delafossite CuInO2 (space group R-3m, no. 166), temperature: 300, mass of: O, mass: 64.0 by Boltzmann equation in the hybrid HSE06, with O's mass set to 64 => mean lattice thermal conductivity at 300 K by the Boltzmann equation in HSE06, with one element's mass changed 16.84 W/(m K), lattice thermal conductivity in its best direction at 300 K by the Boltzmann equation in HSE06, with one element's mass changed 22.12 W/(m K), lattice thermal conductivity in its worst direction at 300 K by the Boltzmann equation in HSE06, with one element's mass changed 14.20 W/(m K), ratio of the best direction's lattice thermal conductivity to the worst's at 300 K by the Boltzmann equation in HSE06, with one element's mass changed 1.56, mean lattice thermal conductivity with one isotope of each element at 300 K by the Boltzmann equation in HSE06, with one element's mass changed 17.01 W/(m K), mean width of the phonons, as a share of their frequency, at 300 K by the Boltzmann equation in HSE06, with one element's mass changed 1.20 %
yttrium cobalt nitride (YCoN) (space group P42/mmc, no. 131), (1 0 2) facet by r²SCAN => surface energy 1.6 J/m2
LiBeP (space group P63mc) by HSE06+D3 => calculated least direct gap 2.36 eV, density 2.34 g/cm³, energy above competing phases 9 meV/atom [observed: LiBeP (anti-PbFCl type, P4/nmm): density = 1.98 g/cm³]
CdGaAlSiAs4 (space group I-4) by r²SCANh => calculated least direct gap 1.89 eV, calculated band gap with spin-orbit coupling 1.81 eV, density 4.80 g/cm³, energy above competing phases 10 meV/atom
2H delafossite CuCrO2, temperature: 300 by r²SCAN+U => share of the heat-carrying phonons' scattering that is by four-phonon collisions at 300 K by the Boltzmann equation in r2SCAN+U 13.4 %, free path beyond which half of the heat is carried at 300 K by the Boltzmann equation in r2SCAN+U 151.2 nm
ordered TlIn1.5Ga1.5Te7 (space group I-4, no. 82), temperature: 300 by Boltzmann equation in PET-MAD, on a structure that the potential relaxed and DFT didn't => share of the lattice thermal conductivity that is tunnelling between modes at 300 K by the Boltzmann equation in a learned potential 34.94 %, share of the heat-carrying phonons' scattering that is by four-phonon collisions at 300 K by the Boltzmann equation in a learned potential 19.6 %, free path beyond which half of the heat is carried at 300 K by the Boltzmann equation in a learned potential 8.6 nm, lattice thermal conductivity along a at 300 K by the Boltzmann equation in a learned potential 0.29 W/(m K), lattice thermal conductivity along b at 300 K by the Boltzmann equation in a learned potential 0.29 W/(m K), lattice thermal conductivity along c at 300 K by the Boltzmann equation in a learned potential 0.40 W/(m K)
TiGe2O6 (space group P42/mnm), temperature: 300 by Boltzmann equation in PET-MAD, on a structure that the potential relaxed and DFT didn't => share of the lattice thermal conductivity that is tunnelling between modes at 300 K by the Boltzmann equation in a learned potential 3.79 %, share of the heat-carrying phonons' scattering that is by four-phonon collisions at 300 K by the Boltzmann equation in a learned potential 4.2 %, free path beyond which half of the heat is carried at 300 K by the Boltzmann equation in a learned potential 49.7 nm, lattice thermal conductivity along a at 300 K by the Boltzmann equation in a learned potential 17.70 W/(m K), lattice thermal conductivity along b at 300 K by the Boltzmann equation in a learned potential 17.70 W/(m K), lattice thermal conductivity along c at 300 K by the Boltzmann equation in a learned potential 23.63 W/(m K)
Li3Y13O10N6 (space group P4/mmm, no. 123), pH: 7 by a Pourbaix diagram (r²SCAN, with tabulated energies of ions and oxides) => driving force to decompose in water at pH 7 and 0.6 V 1.43 eV per atom, share of its atoms other than O and H that dissolve or leave as gas at pH 7 and 0.6 V 100 %, volume of the solids with oxygen that it turns into at pH 7 and 0.6 V, over its own 0.0